First-principles data

compound; symmetry; system; theory; theoretical energy band gap [eV]; experiment
In3VSe4; I-43m; -; HSE06; 2.02; -
Hf3WTe8; P-6m2; -; r2SCAN+rVV10; 0.00; -
Cs2MgSiTe4; I-42m; -; evGW@r2SCAN; 3.32; -
ZrAl2O5; Cmcm; (001) plane strained biaxially by -1%; HSE06; 6.49; -
NbBi2KO6; C2/m; -; PBE0; 4.85; -
In2GaAlZn4Ba2; Amm2; -; BEEF-vdW; 0.00; -
ZnLa2Mg; Fm-3m; -; HSE06; 0.00; -
PbSi4O9; C2; -; LDA; 3.25; -
Ga4Co3Mn; P4/mmm; [001] axis strained uniaxially by +2%; HSE06; 0.00; -
LiInO2 (lithium indate); I-42d; -; r2SCAN; 2.11; LiInO2 (tetragonal, I41/amd): band gap = 4.0 eV (powder, UV-vis diffuse reflectance)
RuGe2Al6; P-62m; -; PBEsol+DMFT; 0.00; -
Pt5Mn; Cmmm; -; SOGGA; 0.00; -